Lattice constant c: calculated and measured

### ErCo2Ge2 (I4/mmm)
| source | value | notes |
|---|---|---|
| PBEsol | 10.08 Å | calculated |
| expt. | 10.01 Å | powder X-ray diffraction |

### TbScGe (I4/mmm)
| source | value | notes |
|---|---|---|
| PBEsol | 15.43 Å | calculated |
| expt. | 15.41 Å | powder X-ray diffraction |

### PrFe2Ge2 (I4/mmm)
| source | value | notes |
|---|---|---|
| PBEsol | 9.757 Å | calculated |
| expt. | 10.54 Å | diffraction |
| expt. | 10.524 Å | ThCr2Si2 type, powder, X-ray diffraction |

### HfGa2-type TiAl2
| source | value | notes |
|---|---|---|
| PBEsol | 24.11 Å | calculated |
| PBE | 24.32 Å | calculated |
| r2SCAN | 24.16 Å | calculated |
| LDA | 23.9 Å | calculated |
| expt. | 24.313 Å | r-TiAl2, HfGa2 type |
| expt. | 24.313 Å | powder, X-ray diffraction |
| expt. | 24.36 Å | HfGa2 type |
| expt. | 24.297 Å | - |